{"compound": "rocksaline MgMoN2", "system": "[0001]–[11-20] shear strain: +2.25%", "method": "GGA-PBEsol", "remark": "without LO-TO splitting", "highest Γ-point phonon frequency [1/cm]": 784}
{"compound": "Re3Ga", "space_group": "Fm-3m", "system": "on the lattice of Mn3Ga", "method": "DFT-LDA", "remark": "without LO-TO splitting", "highest Γ-point phonon frequency [1/cm]": 329}
{"compound": "Ag2Cu5Al", "space_group": "#139", "method": "GGA-PBEsol", "remark": "without LO-TO splitting", "highest Γ-point phonon frequency [1/cm]": 292}
{"compound": "In2B2NSb3", "space_group": "#156", "method": "GGA-PBEsol", "remark": "without LO-TO splitting", "highest Γ-point phonon frequency [1/cm]": 594}
{"compound": "GeF4", "space_group": "I-43m", "system": "at 6 GPa", "method": "MACE-MPA-0+D3(BJ) (machine-learned potential)", "remark": "without LO-TO splitting", "highest Γ-point phonon frequency [1/cm]": 693}
{"compound": "Ba3Ti2S7", "space_group": "#139", "system": "P = 0.5 GPa", "method": "r2SCAN meta-GGA", "remark": "without LO-TO splitting", "highest Γ-point phonon frequency [1/cm]": 332}
{"compound": "indium(III) nitride (InN)", "system": "-2.4% axial strain in the [11-20] direction", "experiment": "InN (F-43m): highest zone-centre phonon = 457 cm⁻¹ (film, Raman scattering)", "method": "r2SCAN meta-GGA", "remark": "without LO-TO splitting", "highest Γ-point phonon frequency [1/cm]": 581}
{"compound": "tungsten monohydride (WH)", "space_group": "#194", "system": "biaxial ε_∥ = -1.5%, (0001) plane", "method": "r2SCAN meta-GGA", "remark": "without LO-TO splitting", "highest Γ-point phonon frequency [1/cm]": 1071}
{"compound": "YInSe2", "space_group": "R-3m", "method": "PET-OMAD-S (machine-learned potential)", "remark": "without LO-TO splitting", "highest Γ-point phonon frequency [1/cm]": 205}
{"compound": "CaBi2HfO6", "space_group": "R3", "system": "-2.4% biaxial strain in the (0001) plane", "method": "r2SCAN meta-GGA", "remark": "without LO-TO splitting", "highest Γ-point phonon frequency [1/cm]": 675}
{"compound": "Ga2S2Te", "space_group": "#109", "system": "biaxial ε_∥ = -0.75%, (110) plane", "method": "r2SCAN meta-GGA", "remark": "without LO-TO splitting", "highest Γ-point phonon frequency [1/cm]": 388}
{"compound": "Li2TlSbBr6", "space_group": "#148", "method": "PET-OMat-S (machine-learned potential)", "remark": "without LO-TO splitting", "highest Γ-point phonon frequency [1/cm]": 240}